Computed values

optB88-vdW predicts that the TiTaO4 (001) surface (P2/c, No. 13) (film 7.5 angstroms in thickness) has a work function Φ of 3.9 eV. PBEsol+DMFT predicts that Zr2MnCu (P4/mmm, No. 123) has a largest local d moment surviving at long times in the paramagnet of 0.275 μ_B and a largest instantaneous d-shell magnetic moment of 1.853 μ_B. MACE-MPA-0 (machine-learned potential) gives a neutral tellurium-site vacancy (VTe) (site 1 of 2) in ScInTe2 (R3m, No. 160) (28 atoms per supercell, pure elements as reference) a formation energy of 2.4 eV. rMS-RPBEl gives the (010) surface plane of pucherite (BiVO4) (film 17.8 angstroms in thickness) (remark: doubtful: it includes the strain energy of another functional's geometry) a surface energy of 0.1 J/m^2. DFT-PBEsol gives Bi substituting for Sc (site 2 of 2) in Sc3S4 (Cmmm) (1 in 12) a near-Fermi-level density of states (DOS, window half-width ≈ 0.4 eV) of 0.302 states/eV per atom. r²SCAN+D3(BJ) predicts that the HfTaAg (101) surface (P4/nmm, No. 129) (film 12.8 angstroms in thickness) has a near-Fermi-level density of states (DOS, window half-width ≈ 0.2 eV) of 0.916 states/eV per atom. DFT (LDA) predicts that the BaYIn2 (110) surface (P4/mmm, No. 123) (film 8.3 angstroms in thickness) has a work function Φ of 3.3 eV. DFT (LDA) gives TiAu2 (I4/mmm, No. 139) a near-Fermi-level density of states (DOS, window half-width ≈ 0.4 eV) of 0.755 states/eV per atom and a largest single-site spin moment (m_max) of 0.000 μ_B. r²SCAN+D3(BJ) gives WSTe (P-6m2, No. 187) a unit-cell parameter a of 3.333 Å and a c-axis length of 13.32 Å. DFT-r2SCAN gives Te substituting for I in CaMn2I6 (P-31m) (1 in 18) (remark: doubtful: it includes the strain energy of another functional's geometry) a substitutional energy of 1.8 eV. DFT-PBEsol predicts that SrSiBi2O8 (P-3, No. 147) (remark: doubtful: the cell is unstable against strain in DFT) has an elastic stiffness constant C11 of 75.07 GPa, an elastic stiffness constant C12 of 47.59 GPa, an elastic stiffness constant C13 of 30.57 GPa, an elastic stiffness constant C33 of 64.38 GPa and an elastic stiffness constant C44 of 6.19 GPa. r²SCAN+SOC predicts that the YTi2Rh2 (100) surface (I4/mmm, No. 139) (film 4.2 angstroms in thickness) (remark: doubtful: it includes the strain energy of another functional's geometry) has a surface energy of 1.7 J/m^2. DFT-r2SCAN predicts that the CeTiGe (100) surface (I4/mmm, No. 139) (film 4.0 angstroms in thickness) (remark: doubtful) has a work function Φ of 3.0 eV. DD-PBE0 predicts that antimony on the aluminum site (SbAl) in MgAl2O4 (I41/amd, No. 141) (1 of 8 replaced) has a calculated largest gap near E_F of 4.287 eV and a calculated HOMO-LUMO gap of 4.287 eV. DFT-HSE06 predicts that Ti6Cu4In3Pb3 (Amm2, No. 38) has a near-Fermi-level density of states (DOS, window half-width ≈ 0.4 eV) of 0.396 states/eV per atom. DFT-PBEsol predicts that cobalt on the zinc site (CoZn) (6-fold site) in Au6Zn8Sn (R-3, No. 148) (1 of 16 replaced) has a substitutional energy of 1.7 eV. HSE06+D3(BJ) predicts that a sheet of orthorhombic SiP2 (Pnma) (3 layers) has a calculated VBM–CBM gap of 2.0 eV. As measured, bulk SiP2 (Pnma) has an optical gap of 2.06 eV (5.5 K, A-exciton photoluminescence). DFT-HSE06 predicts that Li2UF8 (I4/mmm, No. 139) has a calculated VBM–CBM gap of 4.7 eV. DFT (LDA) gives a neutral Mg interstitial in Mg3ZnAl3Ge2 (P31m) (27-atom cell, from the pure elements) (remark: doubtful: it includes the strain energy of another functional's geometry) a formation energy of 2.3 eV. DFT-PBEsol gives the (100) surface of SnGe4 (I41/a) (9.2 Å film, hydrogen-capped) a surface energy referenced to the bulk and molecular H2 of 0.423 J/m^2. DFT-HSE06 predicts that SrNi3Ge2 (P63/mmc) has a calculated VBM–CBM gap of 0.0 eV. DFT-HSE06 gives the Sr3Bi2 (10-11) surface (R-3c, No. 167) (film 10.4 angstroms in thickness) an average nearest-neighbor distance of 3.248 Å, a separation of the film's two opposite outermost atomic planes of 7.682 Å and a closest atom–atom distance of 3.174 Å. r²SCAN+D3(BJ) predicts that W2ReS6 (Cm) has a mean interlayer d-spacing of 6.130 Å. DFT-PBEsol predicts that the RbK2Bi (11-20) surface (P-6m2, No. 187) (film 15.4 angstroms in thickness) has a surface energy of 0.2 J/m^2. DFT-HSE06 predicts that the K2NaSbO4 (100) surface (I-4, No. 82) (film 6.1 angstroms in thickness) has an electron affinity (EA) of 2.5 eV. DFT (LDA) gives Ba3In2Sn3 (Cmcm, No. 63) a near-Fermi-level density of states (DOS, window half-width ≈ 0.4 eV) of 0.446 states/eV per atom. rev-vdW-DF2 gives the (11-20) surface of CaAu2Al (R-3m) (6.7 Å film) a work function Φ of 3.4 eV. r²SCAN+SOC predicts that the (100) surface of BaPdCuSb2 (P4/nmm) (7.0 Å film) has a near-Fermi-level density of states (DOS, window half-width ≈ 0.2 eV) of 0.706 states/eV per atom. r²SCAN+rVV10 gives ZrV2Ge2 (P4/mbm) a near-Fermi-level density of states (DOS, window half-width ≈ 0.4 eV) of 0.579 states/eV per atom. DFT-r2SCAN gives the Mg2Ir2Al (100) surface (Immm, No. 71) (film 3.9 angstroms in thickness) a work function Φ of 4.4 eV. WC gives Ti9FeAu17 (I4mm) a near-Fermi-level density of states (DOS, window half-width ≈ 0.4 eV) of 0.571 states/eV per atom. PET-MAD-S 1.6 (machine-learned potential) gives Ag5F4Br (I4/m, No. 87) a min. optical phonon freq. at Γ (imag. as negative) of -41.14 1/cm.